{"formula": "Se", "sg": "C2221", "case": "+0.5% uniaxial strain parallel to [100]", "xc": "HSE06+D3(BJ)", "calculated smallest direct gap [eV]": 2.085, "expt.": "unstrained Se (P3221): smallest direct gap = 1.95 eV (at an unstated temperature)"}
{"formula": "MgBeSi2As4", "sg": "I-4", "case": "(001) in-plane biaxial strain of -3%, no out-of-plane cell relaxation", "xc": "MACE-MPA-0 (machine-learned potential)", "energy relative to the unstrained cell [meV/atom]": 19.98, "mean in-plane stress, positive in tension [GPa]": -5.137}
{"formula": "Ba2HfZrF12", "sg": "C222", "case": "biaxially strained by +0.5% in the (100) plane", "xc": "M08-SO", "calculated smallest direct gap [eV]": 12.32}
{"formula": "In2SnS4", "sg": "Cmcm", "case": "on the lattice of Sc2SnS4", "xc": "DFT-r2SCAN", "remark": "doubtful: the gap is so narrow that the bands may be crossed or inverted", "calculated smallest direct gap [eV]": 1.025}
{"formula": "Ti2MnPd2CoAl2", "sg": "P-4m2", "xc": "DFT-r2SCAN", "remark": "doubtful", "magnetic moment [μB per atom]": 0.2}
{"formula": "CoFeAs", "sg": "P4/nmm", "xc": "PET-OMat-S (machine-learned potential)", "lowest optical phonon at the zone centre (negative if imaginary) [cm⁻¹]": 104.0}
{"formula": "Nb2Ni2Zn3", "sg": "C2/m", "case": "+2% uniaxial strain parallel to [010]", "xc": "DFT-r2SCAN", "lattice constant a [Å]": 8.650, "lattice constant b [Å]": 4.006, "lattice constant c [Å]": 6.119, "density [g/cm³]": 8.417, "mean distance to the nearest neighbour [Å]": 2.436, "shortest distance from Ni to its first shell of neighbours [Å]": 2.398}
{"formula": "Ba4Zr3S10", "sg": "I4/mmm", "xc": "MACE-MPA-0 (machine-learned potential)", "volume [Å³ per atom]": 27}
{"formula": "Ti4CrMoFe2", "sg": "P4/mmm", "xc": "PET-OMat-S (machine-learned potential)", "shear modulus (Hill average) [GPa]": 65.78, "Young's modulus (Hill average) [GPa]": 172.7, "elastic constant C11 [GPa]": 233.3, "elastic constant C12 [GPa]": 128.9, "elastic constant C13 [GPa]": 97.25, "elastic constant C33 [GPa]": 267.6}
{"formula": "Ba3As2Sb", "sg": "P-62m", "xc": "DFT-r2SCAN", "hole mass (harmonic mean over directions) [m_e]": 0.692, "shear modulus (Hill average) [GPa]": 15.83, "Young's modulus (Hill average) [GPa]": 41.02, "elastic constant C11 [GPa]": 55.17, "elastic constant C12 [GPa]": 28.36}
{"formula": "Ba8Cu3Ag3Zn2", "sg": "P1", "xc": "DFT-HSE06", "volume [Å³ per atom]": 37}
{"formula": "2H delafossite CuAlO2", "case": "uniaxially strained by +2.4% along [11-20], zero transverse strain", "xc": "DFT-PBEsol", "electron effective mass [electron masses]": 0.66}